DFT results

V4Si3Ge (R3) by r2SCAN => density 5.605 g/cm³, mean distance to the nearest neighbour 2.395 Å, lattice constant a 6.684 Å, lattice constant c 8.285 Å, mean distance from Ge to its 13 nearest neighbours 2.733 Å, mean distance from Si to its 13 nearest neighbours 2.721 Å
Hf2TiTe6 (P-3m1) by vdW-DF-cx => volume 27.8 Å³ per atom
Rh2CuSi2 (P4/mbm) by PBEsol => volume 13.0 Å³ per atom
AgInTe2 (I-42d), at 1 GPa by PET-MAD-S 1.6 (machine-learned potential) => volume 33.3 Å³ per atom [experimental value: AgInTe2 (I-42d) at ambient pressure: volume 33.02 Å³/atom (diffraction)]